First-principles data

r2SCAN+SOC run on Sn₂Pd₂Ba (C2/m) finished: volume = 25.3 Å³ per atom
LDA run on PoTeSe₄ (P2/m), +3.6% shear, axes [100] and [010] (remark: without LO-TO splitting) finished: top optical phonon = 210 cm⁻¹
PBEsol run on ordered Rb₀.₇₅K₀.₂₅I (Cmmm) finished: calculated band gap = 3.80 eV
HSE06 run on MgBaK₂P₂ (P4̄m2) finished: calculated smallest direct gap = 1.450 eV
PBEsol run on Al6P3As2Sb (Pmm2) finished: shear modulus (Hill average) = 39.79 GPa, Young's modulus (Hill average) = 101.5 GPa, Poisson's ratio (Hill average) = 0.275, Vickers hardness (empirical estimate) = 6.009 GPa, longitudinal speed of sound in a polycrystal = 6.298 km/s
HISS run on HgHf₂I₂Br₂ (C2/m), at the lattice parameters of Ti₂HgI₂Br₂ finished: calculated smallest direct gap = 1.391 eV
SevenNet-0 (machine-learned potential) run on ZnCd₂Te₃ (P3m1), +1% equibiaxial strain in (0001) finished: energy relative to the unstrained cell = 1.193 meV/atom, mean in-plane stress, positive in tension = 0.566 GPa
PBEsol run on cristobalite-type PNO (I2₁2₁2₁), ε_[100] = +1.6%, uniaxial finished: energy relative to the unstrained cell = 0.911 meV/atom, uniaxial stress, positive in tension = 1.450 GPa
SOGGA run on CuTaGe (P6₃/mmc), at the lattice parameters of ZrCuGe finished: density of states within about 0.2 eV of the Fermi level = 0.470 states/eV per atom
r2SCAN run on Mo₂ZrTaP₄ (Amm2) finished: energy of formation = -0.91 eV per atom
r2SCAN run on Cu₃SbSe₄ (P4̄3m) finished: energy of formation = -0.23 eV per atom [observed: Cu3SbSe4 (I-42m): formation enthalpy -178.6 kJ/mol (powder, 298 K, EMF)]
r2SCAN run on CaPdRhGe2 (I-4m2) finished: lattice constant a = 4.172 Å, lattice constant c = 10.44 Å, density = 7.214 g/cm³, mean distance to the nearest neighbour = 2.623 Å
HSE06 run on Pb₂GeSi₂ (R3̄m), at the lattice parameters of Sn₂GeSi₂ finished: calculated band gap = 0.00 eV
optB88-vdW run on Al₂ZnZr (P4/mmm), at the lattice parameters of ZrAuAl₂ (remark: without LO-TO splitting) finished: top optical phonon = 295 cm⁻¹
mBEEF run on Mg₂Si (Fm3̄m), +3% biaxial strain in (110), no Poisson relaxation finished: energy relative to the unstrained cell = 17.49 meV/atom, mean in-plane stress, positive in tension = 4.200 GPa
BEEF-vdW run on GaPtSc (P6₃/mmc) finished: volume = 17.5 Å³ per atom
PET-OMat-S (machine-learned potential) run on NiInF₆ (R3̄), ε_[0001] = +3%, uniaxial (remark: without LO-TO splitting) finished: top optical phonon = 603 cm⁻¹
r2SCAN run on Ga2AlN2P (Imm2) finished: volume = 13.7 Å³ per atom
PBEsol run on scheelite-type MoSrO₄, +1.5% equibiaxial strain in (100) (remark: without LO-TO splitting) finished: top optical phonon = 885 cm⁻¹ [observed: unstrained MoSrO4 (I41/a): highest zone-centre phonon 888 cm⁻¹ (spontaneous Raman)]
r2SCAN run on AuMoZr₂ (Fm3̄m), at the lattice parameters of Ti₂MoAu finished: lowest optical phonon at the zone centre (negative if imaginary) = 178.5 cm⁻¹
HSE06+D3(BJ) run on Pb₂MgI₆ (C2/m) finished: mean electron mass = 0.38 electron masses
r2SCAN run on Mo₃GeSi₂ (P4/mmm) finished: density of states within about 0.2 eV of the Fermi level = 1.014 states/eV per atom, Drude plasma energy (mean over directions) = 6.860 eV, Drude plasma energy (in the basal plane) = 7.169 eV, Drude plasma energy (along c) = 6.194 eV, resistivity times mean free path, ρλ (mean over directions) = 5.486 10⁻¹⁶ Ω m², resistivity times mean free path, ρλ (in the basal plane) = 5.016 10⁻¹⁶ Ω m²
r2SCAN run on LiRbNa2Se2 (P4mm) finished: mean electron mass = 0.29 electron masses
HISS run on CdFr₂H₄ (I4/mmm) finished: calculated smallest direct gap = 2.923 eV